First-principles data

HSE06@PBE predicts that Cs3MoF6 in Fm-3m (at 15 GPa) has a max. atomic spin moment ms of 2.412 μ_B.

r2SCAN gives KNa₂Mn₂O₄ in Cmcm a max. atomic spin moment ms of 3.520 μ_B.

r2SCAN predicts that half-Heusler TbNiSb has a max. atomic spin moment ms of 6.012 μ_B.

LDA gives Cr₂Cl₅ in C2/c a max. atomic spin moment ms of 3.914 μ_B.

PBE predicts that CuAlCr₄S₈ in F4̄3m ((001) in-plane biaxial strain of +1.5%) has a max. atomic spin moment ms of 2.680 μ_B, an E_strained − E_unstrained of 3.467 meV per atom and a ⟨σ∥⟩ (tension positive) of 2.066 GPa. As measured, unstrained CuAlCr4S8 (F-43m) has an ordered moment of 2.2 μB (for Cr, 2 K, powder neutron diffraction).

LDA gives EuAl2Si2 in P-3m1 (+1.5% uniaxial strain along [0001]) a max. atomic spin moment ms of 6.998 μ_B.

PBE+U gives ScCr₃ZnO₈ in P6₃mc a max. atomic spin moment ms of 2.600 μ_B.

rev-vdW-DF2 gives MnBiTe₃ in C2/m (shear strain of +4.5% between the [001] and [010] directions) a max. atomic spin moment ms of 2.920 μ_B, an E_strained − E_unstrained of 0.089 meV per atom and a τ of 0.019 GPa.

r2SCAN gives TiCrN₂ in P6̄m2 (pressure: 4 GPa) (remark: doubtful: differences from other cells or methods may come from unequal k-meshes, smearings or other settings) a max. atomic spin moment ms of 1.415 μ_B.

rev-vdW-DF2 gives MnSnCl₆ in R3 a max. atomic spin moment ms of 4.395 μ_B.

PBE+U predicts that Co₃Fe₂O₆ in Pnnm has a max. atomic spin moment ms of 4.150 μ_B.

PBE gives Nb₉Mn₂Ni₂Ge in I4/mcm a max. atomic spin moment ms of 2.030 μ_B.

PBE+U gives BaMn₂F₈ in I422 a max. atomic spin moment ms of 3.840 μ_B.

PBE predicts that Sc₃NiGe₃ in Pnma has a max. atomic spin moment ms of 0.000 μ_B.

r2SCAN predicts that NaV₆Au₂O₁₂ in P3̄ has a max. atomic spin moment ms of 1.590 μ_B.

HSE06 gives ScBi₂FeO₆ in R3 a max. atomic spin moment ms of 4.202 μ_B.

r2SCAN gives Pb₂VReO₆ in C2/m a max. atomic spin moment ms of 2.140 μ_B.

LDA (VWN) predicts that KMnF3 in P4/mmm (on the lattice of KFeF3) has a max. atomic spin moment ms of 4.293 μ_B. Experiment gives unstrained KMnF3 (Pnma) an ordered moment of 4.8 μB (for Mn, 10 K, neutron powder diffraction).

PBE predicts that Zr3TaFe2B in Fd-3m has a max. atomic spin moment ms of 1.410 μ_B.

PBE gives Fe₄Au₂Ge₂Si₅ in C2/m a max. atomic spin moment ms of 0.000 μ_B.

PBE+U predicts that LiMnVF6 in P321 has a max. atomic spin moment ms of 4.680 μ_B.

r2SCAN gives K2VF5 in C2/m a max. atomic spin moment ms of 1.840 μ_B.

PBE predicts that Y₅CoSb₃ in P6₃/mcm has a max. atomic spin moment ms of 0.330 μ_B.

HSE06 gives Nb₂TiVO₈ in Cm ((001) in-plane biaxial strain of -0.8%) a max. atomic spin moment ms of 1.398 μ_B.